With rev-vdW-DF2, we obtain for Sr2Bi2IBr (P4mm) a magnetic moment per atom of 0.00 μB per atom.

Calculations on MgGa2S4 (I-42m, tetragonal) with r²SCAN+rVV10 yield a V/N of 21.6 Å^3/atom. Experimentally, MgGa2S4 (C2/c) has a volume of 20.81 Å³/atom (diffraction).

With isotropic Eliashberg theory in PBEsol, we obtain for NbS (P-6m2, hexagonal) an isotropic Eliashberg Tc of 15.6 K.

Calculations on CaPdBN (P4/nmm, tetragonal) with PBEsol with the coupling to phonons yield a γ of 1.56 mJ/(mol K²).

With PBEsol, we obtain for TlSe (Fm-3m, cubic) a V/N of 26.2 Å^3/atom. When TlSe (I4/mcm) is measured, the volume is 28.02 Å³/atom (diffraction).

With HSE06, we obtain for Li2GeWO6 (R3, rhombohedral) a magnetic moment per atom of 0.00 μB per atom.

With r²SCAN+rVV10, we obtain for OsSb2Te (P2_1/c, monoclinic) a V/N of 25.4 Å^3/atom.

Calculations on RbTlSb2Te4 (R-3m) with r²SCAN, of the electrons alone yield a birefringence δ of 1.505 and a n of 4.117.